## BaYNO [Pca21], (110) surface, 10.9 Å film
r2SCAN results
specific surface energy: 0.7 J/m^2

## Mo3Ga2B2 [#71]
HSE06 results
remark: doubtful: it includes the strain energy of another functional's geometry
energy of mixing ΔE_mix (reference states: Mo3B4 and Mo3Ga4, both in space group Immm): 325.7 meV/atom

## Cs3K3H4F2 [#5]
r2SCAN results
remark: doubtful: the cell and its end members may not have kept one structure
energy of mixing ΔE_mix (reference states: K3H2F and Cs3H2F, both in space group Immm): 23.17 meV/atom

## Mg5Ta3N8 [#166]
PBEsol results
N(E) within ~0.4 eV of EF: 0.151 states/eV per atom

## SrPbZr2Se6 [Pmn21]
r2SCAN results
hole eff. mass (directional harmonic avg.): 0.499 m₀

## AlB2-type VB2 [P6/mmm], Br substituting for B, 1 in 16
HSE06 results
substitutional energy: 10.6 eV

## HgZn2Te3 [Imm2]
HISS+SOC results
calculated band gap Eg: 1.3 eV

## Mg6Pd2Cu [P-3m1]
HSE12s results
N(E) within ~0.2 eV of EF: 0.309 states/eV per atom

## InGa2N2As [P3m1], neutral Ga vacancy (next to 4 As), 48-atom cell
r²SCAN+D4 results
remark: doubtful
M_tot per cell: 0.333 Bohr magnetons
highest spin magnetic moment among all atomic sites: 0.052 Bohr magnetons

## YbCu2 [#194], neutral Yb vacancy, 36-atom cell, Yb-rich
HSE06 results
remark: doubtful: it includes the strain energy of another functional's geometry
formation enthalpy: 0.1 eV

## 1T-vanadium disulfide
LDA+SOC results
N(E) within ~0.4 eV of EF: 0.702 states/eV per atom
highest spin magnetic moment among all atomic sites: 0.001 Bohr magnetons

## ilmenite-type LiNbO3 [R-3]
SevenNet-0 (machine-learned potential) results
Voigt–Reuss–Hill shear modulus: 31.10 GPa
Young's modulus E in the Hill approximation: 82.08 GPa
C11: 158.8 GPa
C12: 78.15 GPa
C13: 27.68 GPa
C33: 119.4 GPa
expt.: LiNbO3 (R3c): shear modulus = 68 GPa, Young's modulus = 170 GPa

## CsAgS3 [#15], (100) facet, 11.2 Å film
r2SCAN results
nearest-neighbor distance averaged over all atoms: 2.429 angstrom
film thickness (nucleus to nucleus): 10.39 angstrom
minimum atomic pair distance r_min: 2.006 angstrom

## BaZrN2 [#129], (100) facet, 10.3 Å film
LDA results
valence band maximum below the vacuum level: 3.1 eV

## SrScSb [#139], Zr-for-Sc substitution, 1 in 10
PET-OMat-S (machine-learned potential) results
substitutional energy: 0.4 eV

## AgCNS [#58], Se-for-S substitution, 1 in 16
mBEEF results
calculated largest gap near EF: 2.690 eV
calculated E_gap (HOMO-LUMO): 2.690 eV
expt.: AgCNS (C2/c): band gap = 3.4 eV (powder, nanostructure, diffuse reflectance)

## InGaPSb [#156], (11-20) facet, 4.2 Å film
LDA results
valence band maximum below the vacuum level: 5.4 eV

## Ca2MnO3 [#164], Bi-for-Mn substitution, 1 in 4
optPBE-vdW results
highest spin magnetic moment among all atomic sites: 4.262 Bohr magnetons

## Sr2MgBiP [#36]
DD-r²SCANH results
calculated band gap Eg: 1.2 eV

## BaTeSe2 [#15], neutral Te antisite on the Se site, 32-atom cell, from the pure elements
r2SCAN results
formation enthalpy: 0.4 eV

## BaAl2Ga2O7 [#176]
PBEsol results
average electron effective mass: 0.36 m₀

## LaAuS2 [#51], (001) facet, 11.5 Å film
HISS results
calculated band gap Eg: 1.8 eV

## La3RhIn3Si2 [#157], neutral In antisite on the La site, 27-atom cell
r2SCAN results
mean radial shift ⟨Δr⟩ of the defect's first neighbours (negative if inward): 0.011 angstrom
largest host-atom relaxation distance: 0.168 angstrom

## Bi2Te2Se [#11]
HSE06 results
minimum atomic pair distance r_min: 2.816 angstrom